{"formula": "Ba2SrMg", "sg": "P4/mmm", "case": "In substituting for Mg, 1 in 8", "xc": "HSE06 hybrid DFT", "remark": "doubtful: it includes the strain energy of another functional's geometry", "substitution energy [eV]": -0.95}
{"formula": "TlCs2Cl5", "sg": "I4mm", "xc": "PET-OMAD-S+D3(BJ) (machine-learned potential)", "V/N [Å3/atom]": 33.0, "observed": "TlCs2Cl5 (Pnma): volume = 32.49 Å³/atom (diffraction)"}
{"formula": "InAl3N4", "sg": "Cmmm", "case": "Cd substituting for In, 1 in 4", "xc": "DFT (PBEsol)", "remark": "doubtful", "cell spin magnetic moment [μB]": 0.235, "largest atomic spin magnetic moment [μB]": 0.025}
{"formula": "calcium tungsten oxide", "sg": "I41/amd", "case": "(100) facet, 3.7 Å thick layer", "xc": "DFT (PBEsol)", "E_surf [J/m^2]": 0.41}
{"formula": "cotunnite PbCl2", "sg": "Pnma", "xc": "PET-OMAD-S (machine-learned potential)", "V/N [Å3/atom]": 26.1, "observed": "volume = 25.91 Å³/atom (diffraction)"}
{"formula": "Mo2CaO6", "sg": "C2/m", "xc": "DFT (PBEsol)", "V/N [Å3/atom]": 15.4}
{"formula": "Sn4Rh6La", "sg": "P-6m2", "case": "substitutional In on the Sn site (6-fold site), with 12.5% indium", "xc": "r2SCAN+rVV10", "average DOS within approximately ±0.4 eV of the Fermi level [states/eV per atom]": 0.478}
{"formula": "LaLu2AlO6", "sg": "Pmn21", "xc": "SevenNet-0 (machine-learned potential)", "V/N [Å3/atom]": 13.2}